DFT results

double perovskite Ba2NbO6Sc
functional: SevenNet-0+D3(BJ) (machine-learned potential)
energy of formation: -3.20 eV/atom

Ge4Se3Te [Pm]
functional: rev-vdW-DF2
energy of formation: -0.19 eV/atom

O6Pb2TiZr [Amm2]
functional: DFT (r2SCAN)
remark: doubtful: it includes the strain energy of another functional's geometry
energy of formation: -2.68 eV/atom

VAlN [P4/nmm]
functional: PET-MAD-S 1.6 (machine-learned potential)
energy of formation: -0.70 eV/atom

HfO8Ti3 [Immm]
functional: TPSS
remark: doubtful: it includes the strain energy of another functional's geometry
energy of formation: -3.18 eV/atom

KO6ScSn2 [P4/mmm]
functional: MACE-MPA-0 (machine-learned potential)
energy of formation: -1.96 eV/atom

AgCu4Ni [Cm]
functional: PET-OMat-S (machine-learned potential)
energy of formation: 0.08 eV/atom

EuGe4Si2 [Cmcm]
functional: PBE+U
energy of formation: -0.11 eV/atom

CdPbSSe [R3m]
functional: DFT-PBE
remark: doubtful: it includes the strain energy of another functional's geometry
energy of formation: -0.50 eV/atom

Mo2Te8VW [Pmm2]
functional: DFT-PBE
remark: doubtful: it includes the strain energy of another functional's geometry
energy of formation: -0.18 eV/atom

rock-salt PbTe [Fm-3m]
functional: DFT-PBE
remark: doubtful: it includes the strain energy of another functional's geometry
energy of formation: -0.40 eV/atom
observed: formation enthalpy = -70.6 kJ/mol (at 298 K)

SiSn [Cm]
functional: DFT (r2SCAN)
remark: doubtful: it includes the strain energy of another functional's geometry
energy of formation: 0.13 eV/atom

N4Nb2TaTi [P3m1]
functional: LAK
remark: doubtful: it includes the strain energy of another functional's geometry
energy of formation: -1.32 eV/atom

zinc-blende niobium mononitride
functional: PW91
energy of formation: -0.79 eV/atom
observed: NbN (phase not stated): formation enthalpy = -236.4 kJ/mol (298.15 K)

In2Sb2Se3Te3 [Imm2]
functional: DFT (LDA)
energy of formation: -0.19 eV/atom

La5YO9 [R3]
functional: DFT (LDA)
remark: doubtful: it includes the strain energy of another functional's geometry
energy of formation: -3.75 eV/atom

NbO8Si2Zr [I-4m2]
functional: SevenNet-0 (machine-learned potential)
energy of formation: -2.83 eV/atom

Cd2HgZnTe4 [Cm]
functional: PET-OMat-S (machine-learned potential)
energy of formation: -0.29 eV/atom

Al3AsIn3P5 [Pmm2]
functional: MACE-MPA-0 (machine-learned potential)
energy of formation: -0.41 eV/atom

HgN2Zr [R-3m]
functional: vdW-DF-cx
energy of formation: -0.48 eV/atom

Ge2N3O4Sc3 [I-4m2]
functional: SevenNet-0 (machine-learned potential)
energy of formation: -1.60 eV/atom

Ge2S3Sn [Cm]
functional: DFT (LDA)
remark: doubtful: it includes the strain energy of another functional's geometry
energy of formation: -0.36 eV/atom

CrMn3O16P4 [Pm]
functional: PBE+U
energy of formation: -2.47 eV/atom

Sc3Ga2N5 [I4/mmm]
functional: PET-OMAD-S (machine-learned potential)
energy of formation: -1.27 eV/atom